Calculations on tetragonal FH5Rb2Si [I4mm] with DFT (r2SCAN) yield a Debye temperature ΘD from the average sound velocity of 259.1 K.
With MACE-MPA-0 (machine-learned potential), we obtain for MgSnCl6 [P312] an E_f of -1.31 eV atom⁻¹.
Calculations on NaCl-type strontium oxide (ε_biax = +2% in the (110) plane) with DFT-PBEsol yield a direction-averaged hole mass mh (harmonic mean) of 0.896 m_0, a strain energy per atom of 7.751 meV/atom and an avg. in-plane stress (+ = tension) of 3.618 GPa.
In the lab, unstrained SrAg2GeS4 (tetragonal Ag2BaGeS4 type, I-42m) shows a band gap of 1.73 eV (powder, diffuse reflectance). Calculations on SrAg2GeS4 [Pmn21] (+3% biaxial strain in the (100) plane) with SCAN yield a computed Eg of 1.72 eV.
Calculations on tetragonal Zr-Ir-Co compound ZrIr2Co [P4/mmm] with hybrid DFT (HSE06) yield a computed Eg of 0.00 eV.
Calculations on CoNi3SiGe [P3m1] with DFT (LDA) yield a mean atomic volume of 10.6 Å^3/atom.
Calculations on Sc2Ti2BiSb [Cmcm] with MACE-MPA-0 (machine-learned potential) yield an E_f of -0.56 eV atom⁻¹.
Calculations on Sc4Fe [I4/m] with DFT (r2SCAN) yield an E_f of 0.02 eV atom⁻¹.
In experiments on ZnSiO3 (R-3), the bulk modulus is 216 GPa (ilmenite, static compression XRD). Calculations on ilmenite-type ZnSiO3 [R-3] with PET-OMat-S (machine-learned potential) yield an incompressibility of 182 GPa.
Calculations on Mg2Ti4CN [P-3m1] (-1% uniaxial strain along [0001]) with DFT-PBEsol yield a mean atomic volume of 14.7 Å^3/atom.
Calculations on C20H16Br2 [P-1] (+1.6% biaxial strain in the (001) plane) with HSE06+D3 yield a computed Eg of 4.26 eV.
Calculations on Mo2O2ICl7 [P1] (-1.5% biaxial strain in the (100) plane) with hybrid DFT (HSE06) yield a computed lowest direct band-gap energy E_dir of 1.220 eV.
With hybrid DFT (HSE06), we obtain for orthorhombic iridium indium bismuth oxide (IrIn2BiO8) [Cmmm] (ε_biax = -1.6% in the (001) plane) a magnetization M of 0.17 μ_B/atom.
Calculations on tetragonal Fe-Au-Cu compound FeAu9Cu2 [P4/mmm] (at the lattice parameters of FePt9Cu2) with PBEsol+DMFT yield a largest persistent d-electron local moment in the paramagnet of 2.745 μ_B and a largest instantaneous d-shell magnetic moment of 2.848 μ_B.
With evGW0@r²SCAN, we obtain for rhombohedral F6GeK2Mn [R-3] (ε_biax = -2% in the (0001) plane) a computed Eg of 5.60 eV.
Calculations on rhombohedral strontium palladium bromide (SrPdBr6) [R-3] with TPSS yield a computed Eg of 1.01 eV.